* MnNiF4 (space group Cmmm), +2.25% biaxial strain in the (100) plane, other dimensions held: DFT-PBEsol average distance from each atom to its closest neighbor 2.053 angstrom, shortest Ni–neighbor distance in the first coordination shell 2.051 angstrom, distance from Ni to its farthest first-shell neighbor 2.054 angstrom
* ferroferric oxide (space group Fd-3m, no. 227): DFT (LDA) magnetic moment 0.86 μ_B/atom [observed: saturation moment per atom 0.583 μB (spinel, natural magnetite)]
* EuSnO2S (space group P4/mmm, no. 123): DFT-PBEsol mass density 6.584 g/cm³, average distance from each atom to its closest neighbor 2.312 angstrom, cell length a 4.099 angstrom, unit-cell edge length c 5.024 angstrom, ⟨dNN⟩ (Sn site, 4-fold coordination) 2.050 angstrom
* wurtzite zinc selenide (space group P63mc, no. 186): Stillinger-Weber (force field) cell volume per atom 22.8 Å³/atom [observed: volume 22.39 Å³/atom (diffraction)]
* cobalt palladium arsenide (Co2Pd3As) (space group C2/m, no. 12): DFT-PBE largest local magnetic moment (spin contribution) 1.550 μB
* simple cubic Bi (space group Pm-3m): WC D(E) averaged from about 0.2 eV below to about 0.2 eV above EF 0.536 states/eV per atom, average vF 17.13 10⁵ m/s
* CoAgSi2 (space group Pmn21), at 6 GPa: DFT-PBEsol theoretical bandgap 0.00 eV
* calcium bismuth lead nitride (Ca6BiPbN2) (space group Fm-3m, no. 225): DFT-PBEsol incompressibility 57 GPa
* Zr2HfCN2 (space group P3m1, no. 156), on the lattice of Ti2HfCN2: WC D(E) averaged from about 0.2 eV below to about 0.2 eV above EF 0.252 states/eV per atom
* ordered Sc0.5Ga0.5N (space group P4/mmm, no. 123), at 12 GPa: DFT-PBE volume strain εV -5.517 %
* barium lead tin oxide (BaPbSn2O6) (space group Amm2, no. 38), +2% biaxial strain in the (001) plane: SevenNet-l3i5 (machine-learned potential) cell volume per atom 14.9 Å³/atom
* tantalum niobium boride (TaNb2B2) (space group P4/mbm, no. 127), +1.5% biaxial strain in the (001) plane: DFT-PBE cell volume per atom 13.0 Å³/atom
* ordered Sn0.25Si0.75 (space group P-4m2, no. 115), +3% biaxial strain in the (001) plane: DFT-PBE cell length a 4.182 angstrom, unit-cell edge length c 5.651 angstrom, mass density 3.409 g/cm³, average distance from each atom to its closest neighbor 2.487 angstrom, shortest Sn–neighbor distance in the first coordination shell 2.606 angstrom, distance from Sn to its farthest first-shell neighbor 2.606 angstrom
* HgZnAsBr (space group R3m, no. 160): MACE-MPA-0 (machine-learned potential) cell volume per atom 30.7 Å³/atom
* CoAgZn2 intermetallic (space group P4/mmm, no. 123), -1% biaxial strain in the (001) plane: DFT-PBE lowest q = 0 optical phonon frequency ν_opt (minus sign if imaginary) 87.32 1/cm
* RuCo5 intermetallic (space group C2/m, no. 12), -1% biaxial strain in the (100) plane: DFT-PBEsol D(E) averaged from about 0.2 eV below to about 0.2 eV above EF 1.527 states/eV per atom, spin polarization P close to the Fermi level -23.22 %, largest local magnetic moment (spin contribution) 1.570 μB, elastic strain energy 3.743 meV/atom, average in-plane stress (tensile positive) -5.362 GPa